Mg2HgBN3 (space group P63/mmc, hexagonal)
functional: PBEsol
remark: without LO-TO splitting
ω_max(Γ): 1740 cm^-1

YVS4 (space group P-1, triclinic), at 3 GPa
functional: LDA
V/N: 20.4 Å^3/atom

Ca2Pt2CoNiP4 (space group C222, orthorhombic)
functional: PBEsol
polycrystalline longitudinal sound velocity: 5.173 km/s
transverse wave speed cT in a polycrystalline solid: 2.726 km/s
Debye characteristic temperature from elastic data: 366.9 K

MoVTe4 (space group P-6m2, hexagonal), -4.5% [1-100] uniaxial strain
functional: r²SCAN
maximum local spin moment: 1.193 Bohr magnetons

AgPd2Pt5 (space group Amm2)
functional: r²SCAN
V/N: 15.4 Å^3/atom

Zr3ZnN (space group Pm-3m, cubic), constrained to the Ti3ZnN lattice
functional: r²SCAN
DOS within ~0.2 eV of EF: 0.383 states/eV per atom
Drude plasma energy ħω_p averaged over directions: 4.268 eV
direction-averaged ρλ: 14.58 10⁻¹⁶ Ω m²

Cd3Sn3Se2Te4 (space group C2/m)
functional: LDA
DOS within ~0.4 eV of EF: 0.239 states/eV per atom

Zr4Se3S5 (space group Cm, monoclinic)
functional: vdW-DF2
computed band gap Eg: 0.50 eV

InAl2N3 (space group P-3m1, trigonal), at 3 GPa
functional: PBEsol on HSE06 bands+SOC
direction-averaged μe at room temperature: 476.3 cm2/V·s
300 K electron mobility parallel to the basal plane: 455.3 cm2/V·s
electron mobility μe in the c direction at room temperature: 518.3 cm2/V·s
isotropically averaged hole mobility (T = 300 K): 48.66 cm2/V·s
in-plane (ab) hole mobility at room temperature: 31.70 cm2/V·s
c-axis μp at room temperature: 82.59 cm2/V·s

Zr3Pd4Sb4 (space group I-42m, tetragonal)
functional: rev-vdW-DF2
formation energy: -0.67 eV atom⁻¹

FeO2 (space group P42nm)
functional: PBE0
net magnetization: 0.00 μB/atom

ferrous oxide (space group P42/mmc, tetragonal), constrained to the CuO lattice
functional: PBEsol
DOS within ~0.2 eV of EF: 1.142 states/eV per atom
Fermi velocity averaged over the Fermi surface: 1.678 10⁵ m/s
spin polarisation in the vicinity of the Fermi level: -58.45 %
maximum local spin moment: 2.229 Bohr magnetons
measured: FeO (Fm-3m): ordered moment 4.03 μB (for Fe, for the composition Fe₀.₉₉O, at 8 K, by neutron diffraction, on a powder)

Mg2PbSiSb4 (space group I-4, tetragonal), (001)-plane biaxial strain: -0.8%
functional: r²SCAN
εzz (z normal to the (001) plane): 0.963 %

Mg3CdZr4Zn4 (space group I4mm)
functional: SOGGA11
DOS within ~0.4 eV of EF: 0.584 states/eV per atom
mixing energy relative to MgZrZn and CdZrZn in the P4/nmm structure: -17.47 meV/atom

Mg2Hg2S3Se (space group R3m, rhombohedral), (11-20)-plane biaxial strain: -2%
functional: HSE06
εzz (z normal to the (11-20) plane): 1.941 %

Li2ReBr2Cl4 (space group P-1)
functional: r2SCAN+rVV10
remark: not the ground state
ω_max(Γ) of the simulation cell: 328.1 cm^-1
maximum local spin moment: 2.074 Bohr magnetons
mixing energy relative to Li2ReCl6 and Li2ReBr6 in the R-3 structure: 3.226 meV/atom

SrLaPd2 (space group P4/mmm, tetragonal)
functional: PET-MAD-S 1.6 (machine-learned potential)
V/N: 25.0 Å^3/atom

Zr2MnTi3Nb3Au3 (space group Cmm2, orthorhombic)
functional: PET-OMat-S (machine-learned potential)
Voigt–Reuss–Hill shear modulus: 37.18 GPa
polycrystalline Young's modulus (Hill): 101.1 GPa
ω_max(Γ) of the simulation cell: 237.1 cm^-1
mixing energy relative to MnTiNbAu and ZrTiNbAu in the P4mm structure: 33.25 meV/atom
Poisson's ratio (Voigt–Reuss–Hill average): 0.360
polycrystalline longitudinal sound velocity: 4.190 km/s

SrSnSeO6 (space group P312, trigonal)
functional: HSE06
computed band gap Eg: 4.36 eV

LiCuZn2 (space group P63/mmc, hexagonal)
functional: HSE06
computed band gap Eg: 0.00 eV

Sc2S2Te (space group Immm)
functional: optB88-vdW
remark: doubtful: it includes the strain energy of another functional's geometry
formation energy: -1.85 eV atom⁻¹

Sc2HfAg (space group P4/mmm, tetragonal)
functional: r²SCAN
V/N: 21.5 Å^3/atom

Ti2PdAl3 (space group R-3m, rhombohedral)
functional: PBEsol+SOC
DOS within ~0.2 eV of EF: 0.888 states/eV per atom
maximum local spin moment: 0.555 Bohr magnetons
largest orbital moment magnitude on any atom: 0.004 Bohr magnetons

SrFeCoSi2 (space group I-4m2, tetragonal), (001)-plane biaxial strain: +1.5%
functional: r²SCAN
a: 4.035 Å
c-axis lattice parameter: 10.44 Å
D_calc: 5.053 g/cm³
average distance from each atom to its closest neighbor: 2.458 Å
shortest Co–X distance (X in the first shell): 2.255 Å
maximum distance from Co to its first-shell neighbors: 2.255 Å